First-principles data

Formula, Symmetry, System, Theory, Remark, Result, experiment
Zn7SSe6, No. 44, "neutral V_Zn (site 2 of 4), 28-atom simulation cell", r2SCAN+D4, -, calculated widest gap near the Fermi level 1.796 eV; calculated gap between filled and empty levels 0.000 eV, -
YCu2BiO2Se2, No. 99, "Zr_Y, 1/4 substitution", r2SCAN+D3(BJ), "doubtful: the moment doesn't fit the electron count, so bands are partly filled on this k-mesh", calculated widest gap near the Fermi level 0.927 eV; calculated gap between filled and empty levels 0.000 eV, -
Mg3BN3, No. 123, "neutral V_B, 56-atom simulation cell", r2SCAN+rVV10, -, calculated widest gap near the Fermi level 0.660 eV; calculated gap between filled and empty levels 0.000 eV, -
Al3AsSb2, No. 119, "neutral Sb_Al (next to 2 As and 2 Sb), 54-atom simulation cell", r2SCAN+D3(BJ), -, calculated widest gap near the Fermi level 0.360 eV; calculated gap between filled and empty levels 0.360 eV, -
RbCl2, I4/mmm, -, r2SCAN, -, calculated widest gap near the Fermi level 2.754 eV; calculated gap between filled and empty levels 2.754 eV, -
LaF2I, No. 166, -, LDA, "doubtful: the pseudopotential, basis or grid may have caused an error", calculated widest gap near the Fermi level 3.738 eV; calculated gap between filled and empty levels 3.738 eV, -
Sr2SnO4, No. 64, "Lu_Sr, 1/8 substitution", vdW-DF, -, calculated widest gap near the Fermi level 2.496 eV; calculated gap between filled and empty levels 0.000 eV, "undoped Sr2SnO4 (Cmce): optical gap = 4.6 eV (roughly, at an unstated temperature, by optical absorption)"
ZrTi2N2O3, No. 12, "P_N (next to 4 Ti), 1/12 substitution", AM05, -, calculated widest gap near the Fermi level 1.325 eV; calculated gap between filled and empty levels 1.325 eV, -
Mn3WO6, No. 146, -, HSE06, -, calculated widest gap near the Fermi level 2.860 eV; calculated gap between filled and empty levels 2.860 eV; largest spin moment on one atom 4.534 μB, "ordered moment = 4.4 μB (Ni3TeO6-type, for Mn, 5 K, neutron powder diffraction)"
HfGe4SiN8, No. 160, -, HISS, -, calculated widest gap near the Fermi level 3.386 eV; calculated gap between filled and empty levels 3.386 eV, -
RbGaBr6, P1, "Cl substituting for Br (site 1 of 6), 8.33% Cl", r2SCAN, -, calculated widest gap near the Fermi level 2.497 eV; calculated gap between filled and empty levels 2.497 eV, -
SrBi2O4, No. 12, "Re_Bi (site 1 of 2), 1/8 substitution", r2SCAN+rVV10, -, calculated widest gap near the Fermi level 1.448 eV; calculated gap between filled and empty levels 0.527 eV, -
K2MgCl2I2, No. 139, "neutral V_Mg, 35-atom simulation cell", HSE06, -, calculated widest gap near the Fermi level 4.573 eV; net spin moment of the cell 2 μB, -
Ge3PO4F3, No. 1, "neutral V_O (site 2 of 4), 33-atom simulation cell", PBEsol, -, calculated widest gap near the Fermi level 3.448 eV; calculated gap between filled and empty levels 3.448 eV, -
Sc4HfTiO10, #8, "mercury replacing scandium (site 1 of 4), on 1 of 12 sublattice sites", DD-r2SCANH, -, calculated widest gap near the Fermi level 3.221 eV; calculated gap between filled and empty levels 2.251 eV; net spin moment of the cell 1 μB; largest spin moment on one atom 0.393 μB, -
Y3CuSiS7, P63, "Cl substituting for S (site 1 of 3), 1 in 28", HSE06, -, calculated widest gap near the Fermi level 2.636 eV; calculated gap between filled and empty levels 0.000 eV, -